Calculated properties

At the WC level, a (010) surface slab of TiSi (approximately 10 Å thick) shows a D(E) averaged from about 0.2 eV below to about 0.2 eV above E_F of 0.692 states/eV per atom.

At the HSE06 level, AgAlSeTe [C2, no. 5] shows a calculated energy gap of 1.99 eV.

According to B3LYP, the V_Zn⁰ defect (site 1 of 2) in 4H-ZnS (32-atom supercell) (remark: doubtful: the moment doesn't fit the electron count, so bands are partly filled on this k-mesh) has a calculated maximum bandgap in the neighbourhood of the Fermi energy of 2.514 eV, a calculated electronic gap between occupied and empty levels of 0.000 eV, a total spin moment per cell of 1 Bohr magnetons and a maximum atom-resolved spin moment of 0.246 Bohr magnetons. In experiments on undoped ZnS (4H, P63mc), the band gap is 3.85 eV.

At the GFN1-xTB (tight binding) level, a neutral Si vacancy (site 2 of 4) in Si4CGe3 [R3m] (32-atom cell) shows a D(E) averaged from about 0.4 eV below to about 0.4 eV above E_F of 0.388 states/eV per atom.

At the PBEsol level, CoNiB [Ima2] shows a heat of formation of -0.30 eV/atom.

According to MACE-MPA-0 (machine-learned potential), BaSrBiSb5 [P4/mmm, no. 123] has an average volume per atom of 31.1 Å3/atom.

At the r2SCAN level, Ni2P [P-62m, no. 189] shows a D(E) averaged from about 0.2 eV below to about 0.2 eV above E_F of 0.554 states/eV per atom.

At the PET-OMat-S (machine-learned potential) level, L10 FeNi [P4/mmm, no. 123] shows a shear modulus (VRH average) of 84.61 GPa, a Hill-averaged Young's modulus of 217.8 GPa, a ν_H of 0.287, a longitudinal sound speed in the polycrystalline material of 5.776 km s⁻¹, a transverse elastic wave velocity in the polycrystal of 3.156 km s⁻¹ and a Debye temperature derived from elastic moduli of 468.4 K. As measured, FeNi (alloy, Fm-3m) has a Debye temperature of 419 K (from elastic constants, from low-temperature single-crystal elastic constants).